Computed values

Crystal & Symmetry & Case & Functional & Remark & Mean atomic volume [A^3/atom] & measured \\
\hline
CuTlSe2 & I-42d & - & WC & - & 26.0 & volume 24.81 Å³/atom (diffraction) \\
Li$_3$BiS$_3$ (lithium bismuth sulfide) & No. 161 & at a pressure of 20 GPa & DFT (PBEsol) & - & 13.9 & - \\
AlB2-type NbB2 & P6/mmm & +2% uniaxial strain along [0001] & SevenNet-l3i5 (machine-learned potential) & - & 9.5 & - \\
ZrMoSi$_2$ (zirconium molybdenum silicide) & No. 166 & - & DFT (PBE) & - & 17.5 & - \\
Ge2Si3 & C2/m & -2% biaxial strain in the (001) plane & PET-MAD-S 1.6 (machine-learned potential) & - & 20.6 & - \\
PbCdS$_2$ (lead cadmium sulfide) & No. 156 & at a pressure of 2 GPa & DFT (PBE) & - & 29.3 & - \\
ordered Cd$_{0.5}$Zn$_{0.5}$O & No. 115 & ε$_{biax}$ = -1% in the (100) plane & PET-MAD-S 1.6 (machine-learned potential) & - & 13.7 & - \\
Sr-Ca-Hg-Sn compound SrCa$_3$Hg$_2$Sn$_2$ & No. 115 & under uniaxial strain of +3% in the [001] direction & PET-MAD-S 1.6 (machine-learned potential) & - & 29.6 & - \\
Rb$_3$K$_2$Mn$_3$O$_6$ (rubidium potassium manganese oxide) & No. 122 & - & PBE+U & - & 20.6 & - \\
CsGaO$_2$ (cesium gallium oxide) & No. 227 & - & DFT (r2SCAN) & - & 18.7 & - \\
Cu-Ni compound Cu$_3$Ni & No. 139 & under uniaxial strain of +1% in the [100] direction & DFT (PBEsol) & - & 11.1 & - \\
Al$_7$As$_4$Sb$_3$ & No. 160 & ε$_{biax}$ = +0.5% in the (0001) plane & DFT (LDA) & - & 25.0 & - \\
Au-Cu-Sn compound Au$_3$Cu$_3$Sn$_2$ & No. 187 & - & MACE-MPA-0 (machine-learned potential) & - & 17.5 & - \\
ordered WS$_{0.5}$Se$_{1.5}$ & No. 156 & - & DFT (LDA) & - & 18.8 & - \\
Zn$_6$S$_4$SeTe & No. 156 & - & DFT (LDA) & - & 20.6 & - \\
In5PAs2Sb2 & R3m & - & DFT (PBE) & - & 31.6 & - \\
Ru$_2$Ba$_2$N$_3$F$_3$ & No. 42 & - & DFT (PBE) & - & 19.6 & - \\
rutile TiO$_2$ & - & - & GFN1-xTB (tight binding) & - & 9.3 & volume 10.41 Å³/atom (diffraction) \\
ordered Si$_{0.75}$Ge$_{0.25}$O$_2$ & No. 148 & ε$_{biax}$ = -1.5% in the (0001) plane & rigid-ion Morse (force field) & - & 8.2 & - \\
alpha-KHF$_2$ & No. 140 & - & DFT (LDA) & - & 12.2 & volume 13.68 Å³/atom (diffraction) \\
ZnHgSeTe & No. 160 & ε$_{biax}$ = -3% in the (10$\bar{1}$0) plane & Stillinger-Weber (force field) & - & 27.0 & - \\
Cs2AuInCl6 & Pmn21 & - & MACE-MPA-0 (machine-learned potential) & - & 33.5 & - \\
Mg-Pb compound MgPb & No. 123 & ε$_{biax}$ = +2.4% in the (001) plane & SevenNet-0 (machine-learned potential) & doubtful: it relaxed to a cell whose proportions differ from the given one's by over 8% & 26.7 & - \\
TiSi$_2$O$_6$ & No. 5 & - & rigid-ion Morse (force field) & - & 14.4 & - \\